## cubic ZrSrO3
PBEsol results
volume: 14 Å³/atom
measured: ZrSrO3 (Pnma): volume 13.79 Å³/atom (diffraction)

## BaSrTi2O6 in I4mm
PBEsol results
remark: doubtful
hole effective mass (harmonic mean over directions): 1.149 mₑ

## monoclinic WNbSi4 in C2/m, monoclinic, +0.75% biaxial strain in the (100) plane
PET-OMat-S (machine-learned potential) results
volume: 14 Å³/atom

## rhombohedral VCo3Li2O8 in R-3m, rhombohedral
PBE results
volume: 9 Å³/atom